First-principles data

At the HSE06 hybrid DFT level, CsK$_2$InBr$_4$ (No. 139) (at 4 GPa) shows a cell parameter a of 6.482 angstrom, a unit-cell parameter c of 12.91 angstrom, a D$_{calc}$ of 3.952 g/cm^3, an average nearest-neighbor distance of 3.180 angstrom, a shortest K–neighbor distance in the first coordination shell of 3.228 angstrom and a largest K–ligand distance in the first coordination shell of 3.244 angstrom. At the r2SCAN meta-GGA level, RuRh$_2$Ga$_3$ (No. 123) shows a cell parameter a of 3.009 angstrom, a unit-cell parameter c of 8.954 angstrom, a D$_{calc}$ of 10.57 g/cm^3 and an average nearest-neighbor distance of 2.581 angstrom. At the r²SCAN+D3(BJ) level, C$_8$H$_7$NO$_2$ (No. 4) (at 0.5 GPa) (remark: doubtful: two programs disagree under rVV10) shows a cell parameter a of 3.764 angstrom. According to r2SCAN meta-GGA, hexagonal Rb$_2$MnF$_6$ (non-spin-polarized) has a cell parameter a of 5.859 angstrom, a unit-cell parameter c of 9.564 angstrom, a D$_{calc}$ of 3.970 g/cm^3 and an average nearest-neighbor distance of 2.063 angstrom. In the lab, Rb2MnF6 (P63mc) shows a = 5.855, c = 9.503 Å (diffraction). In the lab, Rb2MnF6 (hexagonal, K2MnF6 type, P63mc) shows a density of 3.98 g/cm³ (X-ray density).